We ran DFT-r2SCAN on As at the Si position (next to 4 Ge, 1 Mo, 1 Si and 4 W) in W2MoGe2Si4 (#44) (substituted fraction x = 1/12) and found that its DOS within ~0.4 eV of EF is 0.164 states/eV per atom.

When GeZrO4 (#65) is calculated with HSE06@PBE, the theoretical lowest direct band-gap energy E_dir is 3.211 eV.

When a neutral Ta vacancy in a sheet of TaS2 (36-atom cell) is calculated with optB88-vdW, the DOS within ~0.4 eV of EF is 0.392 states/eV per atom.

When Ga3AsSb2(100) surface (#119) (6.3 Å thin film) is calculated with DFT-HSE06, the electron affinity χ is 4.49 eV.

When Hf2TiCN2 (#156) is calculated with DFT (LDA), the DOS within ~0.4 eV of EF is 0.291 states/eV per atom.

When NbMoS4 (Cm) is calculated with DFT (LDA), the DOS within ~0.2 eV of EF is 0.492 states/eV per atom.

When In5GaP6 (#157) is calculated with DFT-PBE (remark: doubtful), the εs is 14.9.

We ran HSE06@PBE on TlGaSe2(100) surface (#140) (3.9 Å thin film) and found that its theoretical lowest direct band-gap energy E_dir is 1.539 eV.

When ordered Sn0.5Ge0.5(110) surface (#216) (slab thickness 6.6 Å, H-passivated) is calculated with rev-vdW-DF2, the ionisation energy is 4.81 eV.

We ran PET-OMAD-S (machine-learned potential) on a neutral P-on-C antisite in Ti3Mo3C2P4 (#164) (relative to the pure elements, supercell of 48 atoms) and found that its defect formation enthalpy ΔHf is -0.80 eV.

Measurements on AlSb (F-43m) find a = 6.136 Å (zincblende, 298 K) and a density of 4.218 g/cm³ (sphalerite). We ran DFT-r2SCAN on AlSb (#216) and found that its cell length a is 6.183 Å, its crystallographic density Dx is 4.179 g/cm³, its average nearest-neighbor distance ⟨dNN⟩ is 2.677 Å and its shortest interatomic distance is 2.677 Å.

We ran DFT-PBEsol on 2H-GeC(10-10) surface (slab thickness 11.2 Å, H-passivated) and found that its theoretical E_gap is 2.51 eV.

Experimentally, Mn2V2O7 (alpha, triclinic, P-1) has an ordered moment of 5.19 μB (single crystal, for Mn, 4 K, single-crystal neutron diffraction refinement). When beta-Mn2V2O7 (C2/m) is calculated with DFT-r2SCAN (remark: not the ground state), the largest on-site spin moment is 3.952 Bohr magnetons.

When B8N4AsP3 (#160) is calculated with GFN1-xTB (tight binding), the average electron effective mass is 0.61 m0.

We ran DFT-r2SCAN on IrCu(110) surface (#123) (11.3 Å thin film) and found that its work function φ is 5.20 eV.

When CoP2(001) surface (#14) (10.2 Å thin film) is calculated with DFT-PBEsol (remark: doubtful: it includes the strain energy of another functional's geometry), the specific surface energy is 1.69 J m⁻².